Superconducting temperature, by material and method

δ-AuSn (P63/mmc). Calculations give 0.56 K with PBEsol + SOC, by McMillan's formula, 0.74 K with DFT-r2SCAN and 0.8 K with anisotropic Eliashberg theory in r2SCAN. Measurements give 1.25 K (B8_1).

LiHg3 (P63/mmc). Calculations give 1.6 K with isotropic Eliashberg theory in PBEsol and 1.7 K with anisotropic Eliashberg theory in PBEsol. Measurements give 1.7 K (DO_19).

LaIr2Ge2 (P4/nmm). Calculations give 1.9 K with anisotropic Eliashberg theory in r2SCAN, 1.8 K with isotropic Eliashberg theory in r2SCAN and 1.3 K with Eliashberg theory (on r2SCAN's linear response, with PBEsol's spin-orbit correction), by isotropic Eliashberg theory. Measurements give 1.5 K.

NaCl-type LaSe. Calculations give 0.59 K with r2SCAN, by McMillan's formula, 0.52 K with DFT-r2SCAN and 0.6 K with r2SCAN, by Allen and Dynes formula. In the lab it is 1.02 K (NaCl type).

monoclinic NbTe2 (C2/m). Calculations give 0 K with PBEsol + SOC. Measurements give 0.74 K, 0.6 K and 0.5 K (roughly).

NbSn2 (Fddd). Calculations give 7.2 K with r2SCAN, by Allen and Dynes formula, 6.5 K with DFT-r2SCAN and 2.7 K with anisotropic Eliashberg theory in PBEsol. Measurements give 2.6 K.

NaCl-type LaTe. Calculations give 0.2 K with anisotropic Eliashberg theory in PBEsol, 0.19 K with PBEsol + SOC, by McMillan's formula and 0.52 K with DFT-r2SCAN. In the lab it is 1.48 K (NaCl type).

fcc Ir (Fm-3m). Calculations give 0.58 K with DFT-r2SCAN, 0.63 K with r2SCAN, by McMillan's formula and 0.41 K with PBEsol + SOC, by Allen and Dynes formula. Measurements give 0.11 K (fcc) and 0.1125 K (A1).

C14 Laves phase ZrRu2. Calculations give 7.6 K with DFT-r2SCAN, 8.3 K with r2SCAN, by Allen and Dynes formula and 7.9 K with r2SCAN, by McMillan's formula. Experiment gives 1.84 K (C14) and 1.8 K (Laves).

LuIr2 (Fd-3m). Calculations give 0.3 K with DFT-r2SCAN, 1.5 K with PBEsol + SOC, by McMillan's formula and 1.5 K with PBEsol + SOC, by Allen and Dynes formula. In the lab it is 2.47 K (C15).

LaIr3B2 (P6/mmm). Calculations give 4 K with DFT-r2SCAN, 4.8 K with r2SCAN, by Allen and Dynes formula and 2.8 K with PBEsol + SOC. Measurements give 1.65 K (CaCu5 type (hP6)).

AuPb2 (I4/mcm). Calculations give 1 K with anisotropic Eliashberg theory in PBEsol and 1 K with isotropic Eliashberg theory in PBEsol. Experiment gives 3.15 K.